Q: What does an independent-particle absorption spectrum (r2SCAN+rVV10, shifted to HSE06's gap) give for Rb2La3AsS4 (R-3m) (gap: HSE06, wavelength: 589, thickness: 500)?
A: The theoretical offset of the absorption edge above E_g is 0.40 eV, the polarization-dependent absorption edge shift is 0.26 eV, the absorption coefficient at 589 nm is 8.45 per μm, the photovoltaic efficiency limit for an absorber thickness of 500 nm is 16.3 %, the n(589 nm) is 3.13 and the birefringence at a wavelength of 589 nm is 0.785.

Task: estimate the HSE06 hybrid DFT result for Cu4Na2S3 (C2/m).
Answer: theoretical direct band gap 1.06 eV, theoretical density 4.36 g/cc and energy relative to the most stable decomposition products 10 meV per atom
Experimentally, Cu4Na2S3 (C2/m) has a density of 4.45 g/cm³ (Ag4K2S3 type, single crystal, directly measured density).

Q: What does r2SCAN+U+rVV10 give for Li3GeVO5 (C2/m)?
A: The maximum local magnetic moment is 1.47 Bohr magnetons, the J_s is 0.00 T and the energy of the lowest non-ferromagnetic order relative to the ferromagnetic state is -54 meV per magnetic atom.

Q: What does HSE06 hybrid DFT give for Na(O2)2 (C2/m)?
A: The theoretical VBM–CBM gap is 1.4 eV.

Q: What does HSE06 hybrid DFT give for BiBa3O3I3 (P2_1/m)?
A: The theoretical direct band gap is 4.36 eV.

Q: What does HSE06+D3 give for CuInTe2 (I-42d)?
A: The volume is 29 Å³/atom.
Experimentally, it has a volume of 29.33 Å³/atom (diffraction).

Task: estimate the r2SCAN+U+rVV10 result for Ti2LiCl6 (C2).
Answer: theoretical direct band gap 0.82 eV

Q: What does r2SCAN+U give for BaAgMnV2O8 (Cm)?
A: The maximum local magnetic moment is 3.27 Bohr magnetons, the J_s is 0.00 T and the energy of the lowest non-ferromagnetic order relative to the ferromagnetic state is -4 meV per magnetic atom.